Calculated properties

Crystal & Symmetry & System & Method & Remark & Result & experimental value \\
\hline
cubic HfCo₂ & Fd3̄m, #227 & neutral Co vacancy (V_{Co}), simulation box of 24 atoms & r2SCAN meta-GGA & - & mean outward shift of the defect site's first shell of neighbours -0.049 Å; largest shift of a host atom 0.050 Å & - \\
orthorhombic Cu₂SiS₃ & Cmc2₁, #36 & vanadium incorporated on the Si sublattice, on 1 of 6 sublattice sites & DFT (PBEsol) & - & net spin moment of the cell 1 μB; largest spin moment on one atom 0.922 μB & - \\
MgY₂Ag & - & (110) thin film, approx. thickness 10 Å, Cu instead of the outermost Ag & DFT (PBEsol) & - & density of states within about 0.2 eV of the Fermi level 1.086 states/eV per atom & - \\
monoclinic Ag₄AlGaB₂S₈ & C2, #5 & - & HSE06 hybrid DFT & - & volume 18.7 Å³/atom & - \\
AlGaP2Te4Se4 & P1 & - & r2SCAN meta-GGA & - & shear modulus (Hill average) 11.89 GPa; Young's modulus (Hill average) 29.36 GPa; energy of mixing from AlPTe2Se2 and GaPTe2Se2 in the P1 structure -0.006 meV/atom; Poisson's ratio (Hill average) 0.234; longitudinal speed of sound in a polycrystal 2.773 km/s; transverse speed of sound in a polycrystal 1.633 km/s & - \\
tetragonal FePt₄ & I4/m, #87 & (110) slab, 4.3 Å thick film & r2SCAN meta-GGA & - & mean distance to the nearest neighbour 2.586 Å; distance between the film's outermost nuclei 3.028 Å; shortest distance between two atoms 2.565 Å & - \\
Mg2Hg2Pb3GeAs8 & C2 & - & DFT (PBEsol) & - & energy of mixing from MgHgPb2As4 and MgHgGe2As4 in the I-4 structure 6.960 meV/atom & - \\
AmP & Fm-3m & (001) surface, 11.3 Å film & r2SCAN meta-GGA & - & work function 3.85 eV & - \\
MgTa2O6 & P42/mnm & Ru substituting for Ta, 1 in 8 & DFT (PBEsol) & - & substitution energy 7.47 eV & - \\
monoclinic Rb₂PtC₄N₄ & C2/c, #15 & B incorporated on the C sublattice (B_{C}) (site 2 of 2), on 1 of 16 sublattice sites & WC & - & net spin moment of the cell 0.998 μB; largest spin moment on one atom 0.612 μB & - \\
rhombohedral Mg₂RuFeO₆ & R3, #146 & neutral interstitial Li (Liᵢ), simulation box of 40 atoms & PBEsol+SOC & doubtful & net spin moment of the cell 9.024 μB; largest spin moment on one atom 3.544 μB; largest orbital moment on one atom, in size 0.033 μB & - \\
HfZr3O & Pm-3m & - & MACE-MPA-0 (machine-learned potential) & - & volume 18.8 Å³/atom & - \\
FeCo₅Al₄ & - & (110) thin film, approx. thickness 8 Å, Sn instead of the outermost Al & DFT-LDA & - & density of states within about 0.2 eV of the Fermi level 0.573 states/eV per atom; spin polarisation near the Fermi level -9.98 %; largest spin moment on one atom 2.571 μB & - \\
monoclinic Y₆GaTe₅ & C2/m, #12 & - & HSE06 hybrid DFT & doubtful: it includes the strain energy of another functional's geometry & formation energy -1.48 eV/atom & - \\
triclinic Pb₇S₂Te₅ & P1̄, #2 & - & r2SCAN meta-GGA & - & lattice constant a 4.508 Å; lattice constant b 10.07 Å; lattice constant c 11.04 Å & - \\
monoclinic Sr₂ScBiO₆ & P2₁/c, #14 & - & HSE06 hybrid DFT & - & lattice constant a 5.766 Å; lattice constant b 5.812 Å; lattice constant c 10.00 Å; density 6.369 g/cm³; mean distance to the nearest neighbour 2.171 Å; β of the conventional cell 125.2 ° & a = 5.785, b = 5.785 Å (powder X-ray and electron diffraction, on the paper's own axes) \\